First-principles data

the study of doping limits (r2SCAN, against HSE06's band edges) gives monoclinic TiPb$_3$O$_5$ in P2$_1$ an upper limit of the Fermi level under n-type doping, measured down from the CBM of 0.91 eV and a lowest Fermi level attainable by p-type doping, referenced to the VBM of 0.78 eV.
r²SCAN predicts that monoclinic HgCuF$_5$ in C2/m has a formation energy per atom of -1.6 eV/atom.
r²SCAN predicts that La3Ni2Cu9 in Immm has a net magnetic moment μ of 0.0 μB/atom.
r²SCAN gives pyrochlore Y$_2$Ge$_2$O$_7$ (remark: without LO-TO splitting) a highest phonon wavenumber at q = 0 (without LO–TO splitting) of 753 cm⁻¹.
In experiments on CdBiO2Br (alloy, I4/mmm), the band gap is 2.76 eV (nanostructure, diffuse reflectance). r2SCAN+rVV10 predicts that tetragonal CdBiO$_2$Br in I4mm has a calculated VBM–CBM gap of 1.8 eV.
r²SCAN predicts that hexagonal Fe$_6$Si$_2$B in P$\bar{6}$2m has a calculated VBM–CBM gap of 0.0 eV.
HSE06 predicts that Ge3As2Se6 in R-3m has a calculated VBM–CBM gap of 0.6 eV.
r2SCAN+rVV10 predicts that Mg2SnS4 in Pnma has a bulk modulus K of 57 GPa.